DFT results

Task: estimate the GGA-PBEsol result for Co3Ir3MoTa (Amm2, No. 38) ((010) plane strained biaxially by +1.5%).
Answer: mean atomic volume 13.3 Å3/atom

Task: estimate the r²SCAN result for L12 AuCu3 (biaxially strained by +1.6% in the (001) plane, cell otherwise fixed).
Answer: electronic DOS in a window of about ±0.2 eV centered on the Fermi energy 0.283 states/eV per atom, strain-induced change in total energy 6.333 meV per atom and half-trace of the in-plane stress tensor (compression negative) 4.973 GPa

Task: estimate the LDA (VWN) result for InAlSb2 (P3m1).
Answer: calculated band-gap energy 0.20 eV

Task: estimate the r²SCAN result for a free-standing 2D crystal of MoSTe (uniaxial Δa/a0 = -2%, with a the shortest lattice vector).
Answer: reciprocal of the direction-averaged inverse hole effective mass 5.665 m_e, strain-induced change in total energy 4.612 meV per atom and 2D uniaxial stress σ (positive in tension) -2.306 N/m

Q: What does r²SCAN give for Si4VW (Cmmm, No. 65) (uniaxial strain ε = +1% along [100])?
A: The largest V–ligand distance in the first coordination shell is 2.615 Å and the avg. transverse strain εT is -0.110 %.

Task: estimate the PBE+D3(BJ) result for AsBi2ClSc2 (P3m1, No. 156).
Answer: mass density 6.826 g/cm^3, mean nearest-neighbour distance 2.889 Å, unit-cell edge length a 3.614 Å, lattice constant c 26.60 Å and first-shell ⟨d⟩ at the Sc site 3.041 Å

Q: What does r²SCAN give for AgAl12CuIr2 (P3m1, No. 156) (P = 5 GPa)?
A: The unit-cell edge length a is 4.219 Å, the lattice constant c is 15.94 Å, the mass density is 5.945 g/cm^3, the mean nearest-neighbour distance is 2.505 Å, the minimum first-shell coordination distance d_min of Ir is 2.436 Å and the largest Ir–ligand distance in the first coordination shell is 2.770 Å.

Task: estimate the PET-OMat-S (machine-learned potential) result for MoN2Ta (P-3m1, No. 164).
Answer: second-order elastic constant C44 268.9 GPa, νH 0.250, longitudinal acoustic velocity (polycrystalline average) 7.120 km s⁻¹, transverse sound velocity vt of the polycrystalline aggregate 4.112 km s⁻¹ and θD from the mean sound velocity 621.3 K

When unstrained O3PbSi (P2/c) is measured, the volume is 14.79 Å³/atom (diffraction).
Task: estimate the PET-OMat-S (machine-learned potential) result for O3PbSi (Pm-3m, No. 221) ((111) plane strained biaxially by -1.6%).
Answer: mean atomic volume 10.2 Å3/atom

Q: What does HSE give for ordered WS0.5Se1.5 (P3m1, No. 156)?
A: The calculated band-gap energy is 1.40 eV.

Task: estimate the SevenNet-l3i5 (machine-learned potential) result for Cs4F12PtRh (P-3m1, No. 164).
Answer: lowest zone-centre optic mode frequency (negative when imaginary) 29.64 cm⁻¹

Q: What does GGA-PBEsol give for Mg6S7Zn (R-3m, No. 166)?
A: The CBM effective mass is 0.41 m_e.

Task: estimate the GFN1-xTB (tight binding) result for ordered AgBr0.5I0.5 (C2/m, No. 12) ([010]–[100] shear strain: +3.6%) (remark: doubtful).
Answer: reciprocal of the direction-averaged inverse hole effective mass 0.479 m_e

Q: What does SCAN give for CrP2 (P6/mmm, No. 191) (remark: not the ground state)?
A: The magnetic moment per atom is 0.96 μB/atom.

Measurements on O2Si (amorphous, fused silica) find a shear modulus of 31.2 GPa (listed as c44 of the isotropic solid) and a Young's modulus of 72 GPa (fibre).
Q: What does GGA-PBE give for β-cristobalite O2Si (Fd-3m, No. 227)?
A: The shear modulus (VRH average) is 53.77 GPa, the polycrystalline Young's modulus (Hill) is 143.5 GPa, the second-order elastic constant C11 is 183.2 GPa, the second-order elastic constant C12 is 125.0 GPa and the second-order elastic constant C44 is 81.05 GPa.

Task: estimate the GGA-PBEsol result for As2O7Zn2 (C2/m, No. 12) (biaxially strained by +2% in the (010) plane, cell otherwise fixed).
Answer: reciprocal of the direction-averaged inverse hole effective mass 1.916 m_e, strain-induced change in total energy 7.445 meV per atom and half-trace of the in-plane stress tensor (compression negative) 5.216 GPa

Q: What does MACE-MPA-0 (machine-learned potential) give for PdTiZn2 (Fm-3m, No. 225)?
A: The mean atomic volume is 14.8 Å3/atom.

Task: estimate the GGA-PBE result for MnNNb (I-4m2, No. 119).
Answer: electronic DOS in a window of about ±0.2 eV centered on the Fermi energy 0.754 states/eV per atom, spin polarization around the Fermi energy -29.21 % and maximum atom-resolved spin moment 2.861 μ_B

Q: What does MACE-MPA-0 (machine-learned potential) give for CdMgO6Sn2 (R3, No. 146) ((0001) plane strained biaxially by -2%)?
A: The strain-induced change in total energy is 10.34 meV per atom and the half-trace of the in-plane stress tensor (compression negative) is -6.687 GPa.

Task: estimate the PBE+D3(BJ) result for PtS2Se2Sn (Pm, No. 6) (uniaxial strain ε = +2.4% along [010]).
Answer: strain-induced change in total energy 4.074 meV per atom and uniaxial normal stress (compression negative) 2.580 GPa

In experiments on Mn (α (A12), I-43m), the ordered moment is 0.5 μB (for Mn, 24g2 site).
Task: estimate the BLYP result for Mn (Im-3m) (remark: not the ground state).
Answer: electronic DOS in a window of about ±0.2 eV centered on the Fermi energy 2.116 states/eV per atom, avg. Fermi velocity vF 2.488 10⁵ m/s, spin polarization around the Fermi energy 60.68 % and maximum atom-resolved spin moment 0.926 μ_B

Q: What does GFN1-xTB (tight binding) give for As3Ga2In (Imm2, No. 44) (remark: without LO-TO splitting)?
A: The highest-frequency Γ mode without LO–TO splitting is 253 cm⁻¹.

Q: What does PET-OMat-S+D3(BJ) (machine-learned potential) give for Mo4Se5Te3 (P3m1)?
A: The lowest zone-centre optic mode frequency (negative when imaginary) is 17.99 cm⁻¹.

Task: estimate the PBE+D3(BJ) result for BiSbSe3 (R3m, No. 160) (uniaxial strain ε = -0.5% along [11-20]).
Answer: unit-cell edge length a 4.084 Å, lattice constant c 28.29 Å, mass density 6.944 g/cm^3, mean nearest-neighbour distance 2.862 Å, minimum first-shell coordination distance d_min of Se 2.807 Å and largest Se–ligand distance in the first coordination shell 3.057 Å

Task: estimate the GGA-PBEsol result for CGeSiSn (P3m1, No. 156).
Answer: electronic DOS in a window of about ±0.2 eV centered on the Fermi energy 0.073 states/eV per atom

Q: What does PET-OMAD-S (machine-learned potential) give for CuN4Sc2Sn (P-6m2, No. 187)?
A: The second-order elastic constant C11 is 186.9 GPa, the second-order elastic constant C12 is 189.0 GPa, the second-order elastic constant C13 is 113.4 GPa, the second-order elastic constant C33 is 155.5 GPa and the second-order elastic constant C44 is 49.78 GPa.

Task: estimate the GGA-PBEsol result for Ba2HfO6Zr (P4/mmm, No. 123) (P = 4.5 GPa).
Answer: mean atomic volume 14.1 Å3/atom

Task: estimate the LAK result for O4TiW (Pmn21, No. 31) (P = 4 GPa).
Answer: electronic DOS in a window of about ±0.4 eV centered on the Fermi energy 0.415 states/eV per atom

Q: What does vdW-DF-cx give for Fe3Ni4Hg (Pmmm) (+1.6% biaxial strain in the (001) plane)?
A: The magnetic moment per atom is 1.29 μB/atom.

Task: estimate the LDA result for W3MoSe4Te4 (Pm) (remark: doubtful: it includes the strain energy of another functional's geometry).
Answer: ΔHf -0.31 eV per atom

Q: What does GGA-PBE give for AlB2N6Sc3 (Cm, No. 8) (P = 5 GPa)?
A: The calculated band-gap energy is 1.77 eV.

Task: estimate the WC result for A15 GaV3.
Answer: electronic DOS in a window of about ±0.2 eV centered on the Fermi energy 1.824 states/eV per atom